Simulation summary

At the PET-OMat-S (machine-learned potential) level, wurtzite cadmium oxide (+3% biaxial strain in the (11-20) plane) shows a mean atomic volume of 17 Å^3/atom. Measurements on unstrained CdO (Fm-3m) find a volume of 12.94 Å³/atom (diffraction).
According to DFT-PBE, beta-cristobalite silica in I-42d (at 7.5 GPa) has a static relative permittivity of 4. When SiO2 (phase not stated) at ambient pressure is measured, the static permittivity is 3.9.